Calculated properties

We ran DFT (r2SCAN) on Ta$_{2}$MgN$_{4}$ [#186] and found that its ΔE$_{f}$ is -1.19 eV atom⁻¹.
When CoAgCaF$_{6}$ [#5] is calculated with r2SCAN+U, the ΔE$_{f}$ is -2.61 eV atom⁻¹.
When Ta5AuC4 [P63/mmc] is calculated with DFT-PBEsol, the ΔE$_{f}$ is -0.60 eV atom⁻¹.
We ran DFT (r2SCAN) on MnAl2VSe5 [Cm] and found that its ΔE$_{f}$ is -0.98 eV atom⁻¹.
When V2Se3 [C2/m] is calculated with r2SCAN+rVV10, the ΔE$_{f}$ is -0.96 eV atom⁻¹.
When SnNi$_{9}$ [#65] is calculated with DFT (r2SCAN), the ΔE$_{f}$ is -0.02 eV atom⁻¹.
When Cs2TlGeTe4 [C2] is calculated with DFT (r2SCAN), the ΔE$_{f}$ is -0.67 eV atom⁻¹.
When Sn$_{2}$TiAs$_{4}$ [#11] is calculated with r2SCAN+rVV10, the ΔE$_{f}$ is -0.27 eV atom⁻¹.
As measured, K2O (Fm-3m) has a formation enthalpy of -363.3 kJ/mol, or -1.255 eV/atom (298 K, Kubaschewski thermochemical tables). When potassium monoxide [#189] is calculated with DFT (r2SCAN), the ΔE$_{f}$ is -1.12 eV atom⁻¹.
We ran DFT (r2SCAN) on SnCoLa [#194] and found that its ΔE$_{f}$ is -0.40 eV atom⁻¹.
We ran r2SCAN+rVV10 on Sn$_{2}$Zn$_{2}$As$_{3}$P [#17] and found that its ΔE$_{f}$ is -0.25 eV atom⁻¹.
When Mo$_{2}$TiSi [#131] is calculated with DFT (r2SCAN), the ΔE$_{f}$ is -0.46 eV atom⁻¹.
When PtZrIrS5 [P2/m] is calculated with r2SCAN+rVV10, the ΔE$_{f}$ is -0.94 eV atom⁻¹.
We ran HSEsol on BaSb$_{2}$Te$_{4}$ [#43] (NM calculation) and found that its ΔE$_{f}$ is -0.58 eV atom⁻¹.
When LiGe [#166] is calculated with DFT (r2SCAN), the ΔE$_{f}$ is -0.22 eV atom⁻¹.
When magnesium scandium sulfide [#12] is calculated with DFT (r2SCAN), the ΔE$_{f}$ is -2.04 eV atom⁻¹.
We ran DFT (r2SCAN) on Ni2Mo6N9 [P63/mcm] and found that its ΔE$_{f}$ is -0.43 eV atom⁻¹.
We ran hybrid DFT (HSE06) on K9Co7O16 [P2] and found that its ΔE$_{f}$ is -1.36 eV atom⁻¹.
We ran DFT (r2SCAN) on ZrGe2N4 [P21/m] and found that its ΔE$_{f}$ is -0.64 eV atom⁻¹.
When Si$_{3}$S$_{7}$ [#14] is calculated with r2SCAN+rVV10, the ΔE$_{f}$ is -0.63 eV atom⁻¹.
When Ni$_{4}$CaSi [#62] (NM calculation) is calculated with DFT (r2SCAN), the ΔE$_{f}$ is -0.37 eV atom⁻¹.
We ran DFT (r2SCAN) on GeTaO4 [Cc] and found that its ΔE$_{f}$ is -2.43 eV atom⁻¹.
When MgC2 (P42/mnm) is measured, the formation enthalpy is 87.864 kJ/mol, or 0.30355 eV/atom (298 K). When magnesium dicarbide [#136] is calculated with DFT (r2SCAN), the ΔE$_{f}$ is 0.31 eV atom⁻¹.
We ran r2SCAN+rVV10 on FeIn2SiSe6 [P21212] and found that its ΔE$_{f}$ is -0.55 eV atom⁻¹.